formula & symmetry & system & functional & result & experimental value \\
\hline
ordered Sn0.4Ge0.6S0.4Te0.6 & Cm & -0.8% [010] uniaxial strain & GGA-PBEsol & theoretical VBM–CBM gap 0.18 eV & - \\
HgZnS2 & P3m1 & - & PBE+D3(BJ) & conduction-band effective mass 0.07 m_0 & - \\
wurtzite GaN & - & -1% [0001] uniaxial strain & GGA-PBEsol & elastic strain energy 1.471 meV/atom & - \\
GaLaO3 & Pm-3m & under 6 GPa pressure & HSE06@PBE & theoretical VBM–CBM gap 5.11 eV & GaLaO3 (Pnma) at ambient pressure: band gap = 4.4 eV \\